Q: What does DFT-PBEsol give for ScZrCoZn (P4mm) (+1.5% [001]/[100] shear strain)?
A: The density of states within about 0.2 eV of the Fermi level is 0.828 states/eV per atom, the mean Fermi velocity is 2.549 10⁵ m/s, the spin polarisation near the Fermi level is -5.01 %, the largest spin moment on one atom is 0.660 μB, the energy relative to the unstrained cell is 0.575 meV/atom and the shear stress is 0.718 GPa.

Task: estimate the SG4 result for Pb3MgSnTe5 (R3m).
Answer: calculated smallest direct gap 0.405 eV

Q: What does MACE-MPA-0 (machine-learned potential) give for Al3B2NAs4 (R3m)?
A: The bulk modulus is 82 GPa.

Q: What does PET-MAD-S 1.6 (machine-learned potential) give for Mg3BN3 (P4/mmm)?
A: The bulk modulus is 118 GPa.

Q: What does hybrid DFT (HSE06) give for In5GaSb6 (C222)?
A: The calculated smallest direct gap is 0.310 eV.

Q: What does optB88-vdW give for Cu2SnSeTe2 (Cmc21)?
A: The density of states within about 0.4 eV of the Fermi level is 0.330 states/eV per atom.

Task: estimate the DFT (r2SCAN) result for Ti4B3C (Cm).
Answer: calculated band gap 0.00 eV

Task: estimate the optB88-vdW result for HfAlSi (Fdd2).
Answer: formation energy -0.32 eV per atom

Task: estimate the r2SCAN+D3(BJ) result for 4Hb-TaS2 (remark: without LO-TO splitting).
Answer: highest zone-center phonon 400 cm⁻¹
Measurements on TaS2 (2H, P63/mmc) find a highest zone-centre phonon of 404 cm⁻¹ (single crystal, 300 K, Raman spectroscopy).

Q: What does PET-OMat-S (machine-learned potential) give for CrTiCN (R3m) (at 7.5 GPa)?
A: The volume is 9.0 Å³ per atom.

Task: estimate the HSE06+D3(BJ) result for AuBrCl (P21/m).
Answer: volume 26.2 Å³ per atom

Q: What does hybrid DFT (HSE06) give for Ga2SbS4 (I4/m) (remark: without LO-TO splitting)?
A: The highest zone-center phonon is 396 cm⁻¹.

Task: estimate the MACE-MPA-0+D3(BJ) (machine-learned potential) result for K2GaInO4 (P2/m).
Answer: volume 13.5 Å³ per atom

Q: What does DFT (r2SCAN) give for MgCd2HgO4 (R3m)?
A: The density is 6.936 g/cm³, the mean distance to the nearest neighbour is 2.105 Å, the lattice constant a is 3.468 Å, the lattice constant c is 35.43 Å and the mean distance from the Hg site to its 4 nearest neighbours is 2.255 Å.

Q: What does hybrid DFT (HSE06) give for Ti2IrNi3 (R-3m)?
A: The density of states within about 0.2 eV of the Fermi level is 0.688 states/eV per atom.

Task: estimate the DFT-PBEsol result for Mg4Zn2S4TeSe (Cm) (+4.5% shear strain between [001] and [010]).
Answer: lowest optical phonon at the zone centre (negative if imaginary) 56.65 cm⁻¹